With DFT (PBE), we obtain for rocksalt lead monoselenide ([001] axis strained uniaxially by +3.6%) a volume of 30.8 Å³/atom. Experimentally, unstrained PbSe (Fm-3m) has a volume of 28.45 Å³/atom (120 K, diffraction).
Calculations on GaLi [Fd-3m, No. 227] with DFT (PBEsol) yield a volume of 14.6 Å³/atom. As measured, GaLi (Fd-3m) has a volume of 14.54 Å³/atom (diffraction).
With PET-OMAD-S (machine-learned potential), we obtain for rocksalt magnesium monosulfide [Fm-3m, No. 225] (P = 10 GPa) a volume of 15.6 Å³/atom. Experimentally, MgS (Fm-3m) at ambient pressure has a volume of 17.61 Å³/atom (diffraction).
With PET-OMAD-S (machine-learned potential), we obtain for zuktamrurite (iron diphosphide) a volume of 12.3 Å³/atom.
With DFT (PBEsol), we obtain for CaPb3S4 [Pm-3m, No. 221] a volume of 25.0 Å³/atom.
With Tersoff (force field), we obtain for 3C-carborundum [F-43m, No. 216] ([001] axis strained uniaxially by -3%) a volume of 10.2 Å³/atom. Experiment gives unstrained SiC (F-43m) a volume of 10.35 Å³/atom (diffraction).
With r2SCAN meta-GGA, we obtain for fluorite-type niobium dihydride ([001] axis strained uniaxially by +1.2%) a volume of 7.9 Å³/atom. When unstrained NbH2 (Fm-3m) is measured, the volume is 7.92 Å³/atom (diffraction).
With SCAN, we obtain for Cu [Fm-3m] (at 6 GPa) a volume of 11.0 Å³/atom. Experiment gives Cu (Fm-3m) at ambient pressure a volume of 11.49 Å³/atom (180 K, diffraction).
With DFT (PBEsol), we obtain for Pd [Fm-3m] a volume of 14.5 Å³/atom. In the lab, it shows a volume of 14.71 Å³/atom (diffraction).
With PET-OMat-S (machine-learned potential), we obtain for CaF2-type nickel disilicide a volume of 13.3 Å³/atom. Measurements on NiSi2 (Fm-3m) find a volume of 13.17 Å³/atom (diffraction).
Calculations on MoPt [Pmma] with DFT (PBE) yield a volume of 15.4 Å³/atom.
Calculations on CuLaSe2 [R-3m, No. 166] with MACE-MPA-0 (machine-learned potential) yield a volume of 34.4 Å³/atom. Measurements on CuLaSe2 (P21/c) find a volume of 23.06 Å³/atom (diffraction).
Calculations on rocksalt columbium carbide [Fm-3m, No. 225] (+1.6% isotropic strain within the (001) plane) with revPBE yield a volume of 11.6 Å³/atom. Experimentally, unstrained NbC (Fm-3m) has a volume of 11.16 Å³/atom (diffraction).
With PET-OMat-S (machine-learned potential), we obtain for rocksalt lanthanum monosulphide [Fm-3m, No. 225] a volume of 25.4 Å³/atom. Measurements on it find a volume of 25.08 Å³/atom (diffraction).
With PBEsol+U, we obtain for BeZn2S2Se [P3m1] a volume of 18.7 Å³/atom.
With PET-OMAD-S (machine-learned potential), we obtain for strontium nitride chloride [R-3m, No. 166] a volume of 22.3 Å³/atom. Measurements on Sr2NCl (R-3m) find a volume of 22.81 Å³/atom (diffraction).
Calculations on ε-HfH2 [I4/mmm] with LAK yield a volume of 8.8 Å³/atom. In experiments on it, the volume is 8.77 Å³/atom (diffraction).
Calculations on γ-TiAl [P4/mmm] with revPBE yield a volume of 16.5 Å³/atom.
Calculations on TaW7 [Pm-3, No. 200] with DFT (PBE) yield a volume of 16.7 Å³/atom.
With PET-OMAD-S (machine-learned potential), we obtain for antifluorite disodium selenide ([001] axis strained uniaxially by +1.5%) a volume of 26.2 Å³/atom. As measured, unstrained Na2Se (Fm-3m) has a volume of 26.31 Å³/atom (diffraction).
Calculations on zincblende zinc monoselenide (+1% isotropic strain within the (111) plane) with AM05 yield a volume of 22.9 Å³/atom. In experiments on unstrained ZnSe (F-43m), the volume is 22.55 Å³/atom (diffraction).
Calculations on ordered Ga0.5Al0.5N [R-3m, No. 166] with PET-MAD-S 1.6 (machine-learned potential) yield a volume of 8.8 Å³/atom.
With DFT (PBE), we obtain for Al2As3Ga [Imm2, No. 44] a volume of 23.7 Å³/atom.
Calculations on cadmium difluoride [P42/mnm, No. 136] with PET-OMat-S (machine-learned potential) yield a volume of 16.1 Å³/atom. Experiment gives CdF2 (Fm-3m) a volume of 13.03 Å³/atom (diffraction).
With PET-OMAD-S (machine-learned potential), we obtain for CsCl-type CaTl [Pm-3m] a volume of 28.0 Å³/atom. When CaTl (Pm-3m) is measured, the volume is 28.47 Å³/atom (diffraction).
With DFT (PBE), we obtain for CsI [Fm-3m] a volume of 60.4 Å³/atom. Experimentally, CsI (Pm-3m) has a volume of 47.62 Å³/atom (diffraction).
Calculations on In [I4/mmm] (+2% uniaxial strain along [100]) with AM05 yield a volume of 26.0 Å³/atom. Experiment gives unstrained In (I4/mmm) a volume of 26.02 Å³/atom (diffraction).
Calculations on zincblende cadmium(II) telluride (+1% isotropic strain within the (001) plane) with Stillinger-Weber (force field) yield a volume of 34.8 Å³/atom. When unstrained CdTe (F-43m) is measured, the volume is 34.01 Å³/atom (diffraction).
With DFT (PBEsol), we obtain for rocksalt magnesium monoxide (P = 4.5 GPa) a volume of 9.1 Å³/atom. In experiments on MgO (Fm-3m) at ambient pressure, the volume is 9.35 Å³/atom (300 K, diffraction).
Calculations on AlB2-type scandium diboride [P6/mmm, No. 191] with DFT-LDA yield a volume of 9.6 Å³/atom. Experiment gives it a volume of 10.08 Å³/atom (diffraction).
Calculations on ordered Na0.5Li0.5H [P4/mmm, No. 123] with MS2 yield a volume of 11.0 Å³/atom.
Calculations on titanium trialuminide [Cmmm, No. 65] with DFT (PBE) yield a volume of 16.2 Å³/atom.